We ran PBE on the (100) face of CsAlBr$_4$ [Pnma, no. 62] (12.6-Å-thick slab) and found that its computed smallest direct gap is 4.348 eV.
Experimentally, WSSe (alloy, P63/mmc) has an optical gap of 1.77 eV (1 layer, micro-photoluminescence peak). When WSSe [P3m1] is calculated with LDA, the computed smallest direct gap is 1.109 eV.
We ran PBE+D3 on the (11-20) surface of Cs3HBr2 [P-6m2] (7.3 Å film) and found that its computed smallest direct gap is 2.723 eV.
We ran PBEsol on the (11$\bar{2}$0) face of Cd$_2$HgSeTe$_2$ [P3m1, no. 156] (6.7-Å-thick slab) and found that its computed smallest direct gap is 1.209 eV.